Crystal & Symmetry & System & expt. & Theory & Remark & Result \\
\hline
LiRbGeF$_6$ & P312 & - & - & AK13 & - & average ε$_∞$ 1.765; zero-frequency electronic refractive index (directional average) 1.329; birefringence Δn (n$_e$ − n$_o$) 0.000 \\
Se & Cmcm & - & Se (P21/c): volume 30.28 Å³/atom (diffraction) & r²SCAN+D3(BJ) & - & V/N 29.2 Å3/atom \\
Rh$_3$MgB & Amm2 & - & - & hybrid DFT (HSE06) & - & ΔH$_f$ -0.50 eV per atom \\
InAg$_2$ & Cm & - & - & r²SCAN+D4 & - & ΔH$_f$ -0.02 eV per atom \\
Na4Zr2Se3S3 & Cm & - & - & DFT (PBEsol) & - & incompressibility 37 GPa \\
SnCu$_2$ & P4/nmm & - & - & hybrid DFT (HSE06) & - & average DOS within approximately ±0.2 eV of the Fermi level 0.255 states/eV per atom \\
Ga$_2$S$_2$Se & Imm2 & - & - & DFT (PBEsol) & - & lowest optical-branch frequency at the BZ center (negative for an imaginary mode) 41.59 1/cm; isotropic average of the lattice thermal conductivity tensor at 300 K 8.176 W m-1 K-1; directionally averaged lattice thermal conductivity at 300 K without isotope scattering 8.412 W m-1 K-1 \\
SnZrTiC & P$\bar{6}$m2 & - & - & BEEF-vdW & - & average DOS within approximately ±0.2 eV of the Fermi level 0.465 states/eV per atom \\
Ga2Al2AsSb3 & P3m1 & -1% biaxial strain in the (11-20) plane & - & DFT (PBEsol) & - & average DOS within approximately ±0.2 eV of the Fermi level 0.035 states/eV per atom; elastic strain energy 1.941 meV/atom; average in-plane stress (tensile positive) -1.147 GPa \\
ScGe$_2$NbO$_8$ & I$\bar{4}$ & - & - & DFT (PBEsol) & - & static dielectric constant κ 23.8 \\
PbSnAg$_2$Br$_6$ & Cm & - & - & BLYP & - & calculated energy gap 2.39 eV \\
γ-GaSe & - & uniaxial [1$\bar{1}$00] strain of +2%, laterally clamped & unstrained GaSe (γ, R3m): highest zone-centre phonon 307.4 cm⁻¹ (single crystal, 298 K, A1 mode, Raman scattering) & HSE06+D3 & without LO-TO splitting & maximum zone-center phonon frequency (no LO-TO splitting) 308 1/cm \\
AlLiGe & F$\bar{4}$3m & - & a = 5.978 Å (293 K, diffraction) & DFT (PBEsol) & - & lattice parameter a 5.953 Å; volumetric mass density 3.355 g/cm^3; avg. NN distance r$_{NN}$ 2.578 Å; mean bond length at the Ge site for 8-fold coordination 2.578 Å \\
KAgO2 & C2/c & - & - & HSEsol+SOC & - & calculated E$_g$ (direct) 3.375 eV \\
CuNa$_2$PS$_4$ & I$\bar{4}$2m & - & - & DFT (PBEsol) & doubtful: the cell is unstable against strain in DFT & C$_{11}$ 56.91 GPa; C$_{12}$ 40.97 GPa; C$_{13}$ 31.33 GPa; C$_{33}$ 83.93 GPa; C$_{44}$ -10.51 GPa \\
SbInSe$_2$Te & Cm & - & - & HSE06+D3(BJ) & - & V/N 26.5 Å3/atom \\